According to MACE-MPA-0 (machine-learned potential), Li6CuCl8 in Fm-3m, No. 225 has a frequency of the lowest Γ-point optical mode (negative values denote imaginary frequencies) of 61.94 1/cm. At the DFT (r2SCAN) level, Hf4VC5 in R-3m shows an enthalpy of formation of -0.97 eV/atom. At the DFT (PBE) level, a two-dimensional crystal of CrMoO6 (remark: doubtful) shows a theoretical E_g^dir of 1.618 eV. At the LAK level, ZrSnSe4 in P-4m2 shows a N(E) within ~0.2 eV of E_F of 0.129 states/eV per atom. At the DFT-LDA level, Sc3InN4 in C2/m (-1% biaxial strain in the (001) plane) shows a m_e* of 0.45 m_e. According to DFT-LDA, ZrSi2N4 in Pm (remark: doubtful: it includes the strain energy of another functional's geometry) has an enthalpy of formation of -1.53 eV/atom. According to DFT (PBE), anhydrous calcium sulfate in F-43m, No. 216 (+1% strain applied along the [001] axis) has a theoretical E_g^dir of 5.049 eV. According to PET-OMat-S (machine-learned potential), monostrontium ruthenate in I4/mcm, No. 140 has a volume per atom of 12.4 Å³ per atom. Measurements on SrRuO3 (Pnma) find a volume of 12.08 Å³/atom (diffraction). At the DFT-LDA level, Hf5N5O2 in C2/m, No. 12 (-1% strain applied along the [010] axis) shows a N(E) within ~0.4 eV of E_F of 0.120 states/eV per atom. According to PET-OMAD-S (machine-learned potential), TaVN2 in P3m1, No. 156 has an enthalpy of formation of -0.94 eV/atom. At the DFT (PBE) level, Be15V6Cu8 in Fm-3m, No. 225 shows a volume per atom of 10.1 Å³ per atom. According to PET-OMAD-S (machine-learned potential), β-pyrochlore CsOs2O6 (-1.5% (001) biaxial strain) has a volume per atom of 14.2 Å³ per atom.